Simulation summary

With WC, we obtain for intermetallic RhAl in R$\bar{3}$m, no. 166 (remark: doubtful) an electronic density of states near the Fermi level (within about 0.4 eV) of 0.282 states/eV per atom. Calculations on intermetallic LuTiRu$_2$ in Fm$\bar{3}$m, no. 225 with vdW-DF yield an electronic density of states near the Fermi level (within about 0.4 eV) of 0.526 states/eV per atom. Calculations on intermetallic Mo$_3$Au in Fm$\bar{3}$m, no. 225 with LDA yield an electronic density of states near the Fermi level (within about 0.4 eV) of 1.136 states/eV per atom. With WC, we obtain for A15 Nb$_3$Ga in Pm$\bar{3}$n, no. 223 an electronic density of states near the Fermi level (within about 0.4 eV) of 1.270 states/eV per atom. Calculations on Cu in Fm-3m with PBE yield an electronic density of states near the Fermi level (within about 0.4 eV) of 0.337 states/eV per atom. With PBE, we obtain for intermetallic Nb$_3$W in Fm$\bar{3}$m, no. 225 an electronic density of states near the Fermi level (within about 0.4 eV) of 1.052 states/eV per atom, a polycrystalline shear modulus in the Voigt-Reuss-Hill approximation of 48.47 GPa, a Young's modulus (Voigt–Reuss–Hill average) of 134.6 GPa, a maximum phonon frequency at Γ (simulation cell) of 227.7 cm⁻¹, an alloy formation energy referenced to the Im$\bar{3}$m phases of niobium and tungsten of -27.02 meV per atom and a ν$_{VRH}$ of 0.388. Calculations on fcc Ir with r²SCAN yield an electronic density of states near the Fermi level (within about 0.4 eV) of 0.922 states/eV per atom. With PBE, we obtain for B2 CoAl in Pm$\bar{3}$m, no. 221 an electronic density of states near the Fermi level (within about 0.4 eV) of 0.419 states/eV per atom. Calculations on intermetallic IrPt in P4/mmm, no. 123 with r²SCAN yield an electronic density of states near the Fermi level (within about 0.4 eV) of 1.229 states/eV per atom. With PBE, we obtain for In in Cmce, no. 64 an electronic density of states near the Fermi level (within about 0.4 eV) of 0.322 states/eV per atom. With PBE, we obtain for the titanium niobium hydride TiNb$_3$H$_8$ in Pm$\bar{3}$m, no. 221 an electronic density of states near the Fermi level (within about 0.4 eV) of 0.336 states/eV per atom. Calculations on the titanium niobium carbide TiNbC$_2$ in P4/mmm, no. 123 with r²SCAN yield an electronic density of states near the Fermi level (within about 0.4 eV) of 0.293 states/eV per atom. Calculations on the magnesium titanium boride Mg$_3$TiB$_8$ in P6/mmm, no. 191 with r²SCAN yield an electronic density of states near the Fermi level (within about 0.4 eV) of 0.259 states/eV per atom. With LDA (VWN), we obtain for pyrite-type PtSb$_2$ an electronic density of states near the Fermi level (within about 0.4 eV) of 0.182 states/eV per atom. Calculations on AlB2-type TiB$_2$ with LAK yield an electronic density of states near the Fermi level (within about 0.4 eV) of 0.131 states/eV per atom. With PBEsol, we obtain for the hafnium magnesium boride HfMg$_2$B$_6$ in R$\bar{3}$m, no. 166 an electronic density of states near the Fermi level (within about 0.4 eV) of 0.232 states/eV per atom, a polycrystalline shear modulus in the Voigt-Reuss-Hill approximation of 155.8 GPa, a Young's modulus (Voigt–Reuss–Hill average) of 366.3 GPa, a maximum phonon frequency at Γ (simulation cell) of 792.3 cm⁻¹, a mixing energy relative to MgB$_2$ and HfB$_2$ in the P6/mmm structure of 70.47 meV per atom and a ν$_{VRH}$ of 0.175. With PBEsol, we obtain for TaNb3 in Fm-3m an electronic density of states near the Fermi level (within about 0.4 eV) of 1.331 states/eV per atom, a maximum phonon frequency at Γ (simulation cell) of 213.3 cm⁻¹ and an alloy formation energy referenced to the Im$\bar{3}$m phases of niobium and tantalum of 0.035 meV per atom. With PBEsol, we obtain for Si$_3$C in P$\bar{4}$m2, no. 115 an electronic density of states near the Fermi level (within about 0.4 eV) of 0.159 states/eV per atom and a maximum phonon frequency at Γ (simulation cell) of 625.2 cm⁻¹. Calculations on the yttrium cobalt boride YCo$_3$B$_2$ in P6/mmm, no. 191 with WC yield an electronic density of states near the Fermi level (within about 0.4 eV) of 0.640 states/eV per atom. With PBEsol, we obtain for Ru3Ir in Pm-3m an electronic density of states near the Fermi level (within about 0.4 eV) of 0.961 states/eV per atom, a polycrystalline shear modulus in the Voigt-Reuss-Hill approximation of 239.0 GPa, a Young's modulus (Voigt–Reuss–Hill average) of 586.7 GPa, a maximum phonon frequency at Γ (simulation cell) of 165.6 cm⁻¹, an alloy formation energy referenced to the Fm$\bar{3}$m phases of iridium and ruthenium of -67.66 meV per atom and a ν$_{VRH}$ of 0.227. Calculations on Nb in Im$\bar{3}$m, no. 229 with PBEsol yield an electronic density of states near the Fermi level (within about 0.4 eV) of 1.338 states/eV per atom. With r²SCAN, we obtain for B2 TaW an electronic density of states near the Fermi level (within about 0.4 eV) of 0.749 states/eV per atom and an alloy formation energy referenced to the Im$\bar{3}$m phases of tungsten and tantalum of -97.30 meV per atom. With LDA, we obtain for intermetallic Mg$_4$Tl$_3$Ag in Im$\bar{3}$m, no. 229 an electronic density of states near the Fermi level (within about 0.4 eV) of 0.353 states/eV per atom. Calculations on rock-salt ZrN with PBEsol yield an electronic density of states near the Fermi level (within about 0.4 eV) of 0.326 states/eV per atom, a polycrystalline shear modulus in the Voigt-Reuss-Hill approximation of 159.4 GPa, a Young's modulus (Voigt–Reuss–Hill average) of 399.6 GPa, a C$_{11}$ of 579.5 GPa, a C$_{12}$ of 115.3 GPa and a C$_{44}$ of 123.5 GPa. When ZrN (Fm-3m) is measured, the shear modulus is 160 GPa, the Young's modulus is 510 GPa (fcc), the C11 is 471 GPa (rock salt), the C12 is 88 GPa (rock salt) and the C44 is 138 GPa (295 K, neutron scattering).